At the HSE06 level, NaPmS2 (space group R-3m) (remark: 4f levels left out) shows a calculated minimum direct band gap of 3.79 eV. According to HSE06, SiO2 (space group Cmcm) has a calculated minimum direct band gap of 7.18 eV and a calculated band gap with SOC of 7.18 eV. Experiment gives SiO2 (P42/mnm) an optical gap of 8.75 eV (single crystal, 290 K, optical absorption threshold). Experiment gives SiO2 (hexagonal, P3121) a band gap of 8.9 eV (direct). According to HSE06, FeAl2TeO8 (space group Cmmm, no. 65) has a calculated minimum direct band gap of 2.99 eV and a calculated band gap with SOC of 2.94 eV. According to HSE06, KMoTeO6 (space group P-31c, no. 163) has a calculated minimum direct band gap of 2.11 eV. According to HSE06, Tl2SmTbS4 (space group P2/m) (remark: 4f levels left out) has a calculated minimum direct band gap of 2.28 eV, a calculated band gap with SOC of 2.10 eV and a calculated lowest direct energy gap with spin–orbit effects of 2.26 eV. At the HSE06 level, CsKTl2Br4 (space group P2/m) shows a calculated minimum direct band gap of 3.90 eV, a calculated band gap with SOC of 3.57 eV and a calculated lowest direct energy gap with spin–orbit effects of 3.67 eV. At the HSE06 level, zinc nitride fluoride (space group Pna21, no. 33) shows a calculated minimum direct band gap of 3.16 eV and a calculated band gap with SOC of 3.16 eV. Measurements on Zn2NF (phase not stated) find a band gap of 2.8 eV. At the HSE06 level, Rb2Eu2SbAs (space group P4mm, no. 99) shows a calculated minimum direct band gap of 1.49 eV. According to GW (G0W0 from r2SCAN), HfSeS (space group P3m1, no. 156) has a calculated minimum direct band gap of 2.76 eV, a VBM quasiparticle weight Z of 0.77, a renormalisation factor Z at the conduction-band minimum of 0.77, a calculated band gap with SOC of 1.67 eV and a calculated lowest direct energy gap with spin–orbit effects of 2.58 eV. According to HSE06, K2GaB5O10·4H2O (space group C2221, no. 20) has a calculated minimum direct band gap of 6.69 eV and a calculated band gap with SOC of 6.69 eV. At the HSE06 level, CsCaICl2 (space group P4/mmm, no. 123) shows a calculated minimum direct band gap of 6.02 eV, a calculated band gap with SOC of 5.62 eV and a calculated lowest direct energy gap with spin–orbit effects of 5.69 eV. According to HSE06, C5H5BrCuIN2 (space group P21/c, no. 14) has a calculated minimum direct band gap of 2.86 eV, a calculated band gap with SOC of 2.78 eV and a calculated lowest direct energy gap with spin–orbit effects of 2.78 eV. According to HSE06, ordered In0.75Ga0.25N (space group Cm, no. 8) has a calculated minimum direct band gap of 1.01 eV and a calculated band gap with SOC of 1.01 eV. According to HSE06, gallium(II) oxide (space group P41212, no. 92) has a calculated minimum direct band gap of 4.92 eV and a calculated band gap with SOC of 4.85 eV. At the r2SCAN+rVV10 level, calcioaravaipaite (Ca2PbAlF9) shows a calculated minimum direct band gap of 6.43 eV and a calculated band gap with SOC of 5.73 eV. At the HSE06 level, PmBiO4 (space group C2/c, no. 15) (remark: 4f levels left out) shows a calculated minimum direct band gap of 2.36 eV, a calculated band gap with SOC of 2.30 eV and a calculated lowest direct energy gap with spin–orbit effects of 2.38 eV.